r²SCAN run on ordered TiTa0.8Nb0.2 (space group C2/m) finished: elastic constant C46 = 2.0 GPa
r2SCAN+rVV10 run on C13H19NO2 (space group P-1) finished: mean net atomic charge of C from Bader analysis = 0.22 e, mean net atomic charge of H from Bader analysis = 0.05 e, mean net atomic charge of O from Bader analysis = -1.23 e, mean net atomic charge of N from Bader analysis = -1.36 e
r²SCAN run on TiPd2Pt (space group Cmcm) finished: ρ × λ (worst axis) = 48.0 ×10⁻¹⁶ Ω m²
r²SCAN run on Zr5TiZn6 (space group Cmmm) finished: elastic constant C11 = 202 GPa, elastic constant C12 = 40.7 GPa, elastic constant C13 = 95.0 GPa, elastic constant C22 = 201 GPa, elastic constant C23 = 94.9 GPa, elastic constant C33 = 147 GPa
r²SCAN run on HfZrNi2Cu2Al2 (space group P-4m2) finished: E_f = -0.52 eV/atom
r2SCAN+rVV10 run on Cs2MgBr4 (space group I4/mmm) finished: ab-plane hole mass = 1.7 m_e, c-axis hole mass mh,c = 13 m_e
HSE run on SiP (space group C2/m) finished: computed E_gap = 1.63 eV; vs measured: SiP (Cmc21): band gap 1.71 eV
r²SCAN run on Na3Fe2Se4 (space group Pnma) finished: total magnetic moment per atom = 0.00 μB per atom
r²SCAN run on Sr2AgGaF8 (space group C2/m) finished: number of electrons in occupied 2p states per F atom = 5.7, occupied F 2p band center relative to the valence band maximum = -3.76 eV
r2SCAN+rVV10 run on HgP2 (space group P-3m1) finished: E_f = 0.04 eV/atom
r²SCAN run on ThCr4Al8 (space group I4/mmm) finished: size of the spin moment per chromium atom with spin-orbit interaction included = 2.89 Bohr magnetons
HSE run on LiGd4AuO8 (space group Cmmm) finished: computed Eg (direct) = 3.63 eV, computed E_gap with SO coupling = 3.64 eV